DFT results

According to r2SCAN meta-GGA, AgBC4N4 (P-43m) (-1% uniaxial strain along [001]) has an E(ε) − E(0) of 0.028 meV/atom and a uniaxial stress σ (positive in tension) of -0.047 GPa.
At the revPBE0 level, ordered In0.5Al0.5BN2 (Pm) (uniaxial strain ε = -1.5% along [001]) shows a calculated min. direct gap of 4.382 eV.
At the r2SCAN meta-GGA level, CrFeCoSi (F-43m) shows a heat of formation of -0.18 eV per atom.
At the DFT (PBEsol) level, CaCo2SiGe (I4mm) shows a volume per atom of 15.0 Å^3/atom.
According to PET-OMat-S (machine-learned potential), scheelite-type barium tungsten oxide has a wavenumber of the lowest-lying optical phonon at the Brillouin zone centre (negative if imaginary) of 59.16 cm^-1.
At the WC level, BaAgZn2 (Fm-3m) (with the lattice vectors of BaMgZn2) shows a density of states within about 0.2 eV of the Fermi energy of 0.845 states/eV per atom and a mean Fermi speed of 4.328 10⁵ m/s.
At the OFR2 level, BaZn2Ni (R3m) shows a heat of formation of -0.21 eV per atom.
According to HSE06 hybrid DFT, rhombohedral LaAlO3 (R-3c) (+1.6% uniaxial strain along [0001]) has a calculated min. direct gap of 5.351 eV. When unstrained LaAlO3 (R-3c) is measured, the band gap is 5.6 eV (single crystal, optical measurement).
According to optB88-vdW, ordered SnS0.5Se1.5 (C2) has a hole effective mass mh* harmonically averaged over directions of 0.482 m0.
At the MACE-MPA-0 (machine-learned potential) level, Ba4Zn2Bi3P (Cm) shows a wavenumber of the lowest-lying optical phonon at the Brillouin zone centre (negative if imaginary) of 38.47 cm^-1.
At the r2SCAN meta-GGA level, ordered Ba0.5Ca0.5S (P6_3/mmc) shows a wavenumber of the lowest-lying optical phonon at the Brillouin zone centre (negative if imaginary) of 60.52 cm^-1, an average lattice thermal conductivity at room temperature of 4.432 W/(m·K), a phonon thermal conductivity κph in the plane normal to c at room temperature of 4.652 W/(m·K), a lattice thermal conductivity κL along c at room temperature of 3.993 W/(m·K) and an average lattice thermal conductivity of the isotopically pure crystal at room temperature of 4.487 W/(m·K).
At the r2SCAN meta-GGA level, HfZnCuAl (F-43m) shows a heat of formation of -0.22 eV per atom.